According to HSE06, MoNi3 in Pmmn has a mean atomic volume of 11.4 Å3/atom. Experiment gives MoNi3 (Pmmn) a volume of 11.90 Å³/atom (diffraction). At the PET-OMAD-S+D3(BJ) (machine-learned potential) level, ScAs$_{3}$Te$_{6}$ in R3m shows a mean atomic volume of 25.8 Å3/atom. According to r2SCAN-L, W$_{2}$Ru$_{3}$PtNi$_{2}$ in Fmmm has an electronic DOS in a window of about ±0.4 eV centered on the Fermi energy of 0.792 states/eV per atom. At the r2SCAN level, Sr$_{2}$Cu$_{2}$CoO$_{2}$S$_{2}$ in I4/mmm (remark: doubtful: the run may have ended in a false, metastable or unconverged electronic or spin state) shows a lowest Γ-point phonon frequency excluding acoustic modes (imaginary reported as negative) of 66.12 cm^-1. At the HSE06 level, PdIr$_{2}$Si$_{2}$ in P-3m1 shows an electronic DOS in a window of about ±0.2 eV centered on the Fermi energy of 0.389 states/eV per atom, a Voigt–Reuss–Hill shear modulus of 40.91 GPa, a Hill-averaged Young's modulus of 115.4 GPa, a second-order elastic constant C$_{11}$ of 335.9 GPa, a second-order elastic constant C$_{12}$ of 213.1 GPa and a second-order elastic constant C$_{13}$ of 181.6 GPa. At the r2SCAN+rVV10 level, CuAu$_{2}$In$_{4}$ in R-3m shows a mean atomic volume of 21.5 Å3/atom. According to r2SCAN, RhPdZnAl in P4mm (pressurized to 12 GPa) (remark: without LO-TO splitting) has a highest phonon wavenumber at q = 0 (without LO–TO splitting) of 365 cm^-1. According to PBEsol+SOC, LuWO4 in Cmmm has an electronic DOS in a window of about ±0.2 eV centered on the Fermi energy of 0.469 states/eV per atom.